Simulation summary

Tm₂S₃ (Ia3̄, no. 206)
functional: HSE06+D3
cell parameter a: 12.339 Å
lab value: a = 12.489 Å (diffraction)